BaNi2HfO6 (R-3c)
functional: PBE+U
lattice constant a: 5.233 Å
lattice constant c: 37.87 Å

ZrNi2Hg3 (P6/mmm)
functional: PET-OMat-S (machine-learned potential)
remark: without LO-TO splitting
top optical phonon: 254 cm-1

TaNbC2 (P-6m2)
functional: optB88-vdW
remark: without LO-TO splitting
top optical phonon: 730 cm-1

BaSrIn4O8 (Pm), at 4 GPa
functional: GLLB-SC
computed smallest direct gap: 4.580 eV

LaScP2 (R-3m)
functional: rMS-RPBEl
volume: 23 Å³/atom

MoFe8 (I4/mmm)
functional: DFT (PBEsol)
volume: 11 Å³/atom

TaMoCN (P6_3mc), P3m1 order with 25% unlike pairs
functional: r2SCAN meta-GGA
volume: 11 Å³/atom

CuP2MoSe6 (C2)
functional: HSE06 hybrid DFT
computed band gap: 1.2 eV

lithium barium orthosilicate (Li2BaSiO4) (I-42m), +1% biaxial strain in the (100) plane
functional: G0W0+BSE
reflectance at 589 nm: 8.029 %
refractive index at 589 nm: 1.791

MgGa2GeO6 (R3)
functional: BLYP
computed smallest direct gap: 3.205 eV

CB4Cl6O (R3m)
functional: HSE06+D3
volume: 23 Å³/atom
expt.: volume 22.69 Å³/atom (292 K, diffraction)

SrNiZnSi (R3m)
functional: r2SCAN meta-GGA
density of states within about 0.2 eV of the Fermi level: 0.533 states/eV per atom
mean Fermi velocity: 4.893 10⁵ m/s

InCrO2 (C2/m), +1.5% biaxial strain in the (010) plane
functional: HSE06 hybrid DFT
largest spin moment on one atom: 2.866 μB

Pt5Cu (Amm2)
functional: r2SCAN meta-GGA
reflectance at 589 nm: 70.05 %
refractive index at 589 nm: 2.188
extinction coefficient at 589 nm: 4.366
refractive index at 193 nm: 1.448
extinction coefficient at 193 nm: 1.413

Ta8In (I4/mmm)
functional: r2SCAN meta-GGA
remark: doubtful: the cell is unstable against strain in DFT
elastic constant C11: 185.6 GPa
elastic constant C12: 221.3 GPa
elastic constant C13: 149.7 GPa
elastic constant C33: 260.4 GPa
elastic constant C44: 89.03 GPa

Pb3Mg3S2Se4 (P-3m1)
functional: HLE16
hole mass (harmonic mean over directions): 0.326 m_e